First-principles data

SiF₄ (silicon tetrafluoride) [I4̄3m] / r²SCAN+rVV10 / cell volume per atom: 14.4 Å^3/atom; vs experiment: volume 15.83 Å³/atom (diffraction)
CsRb₃K₂As₂ [P3m1] / r²SCAN+rVV10 / cell volume per atom: 40.5 Å^3/atom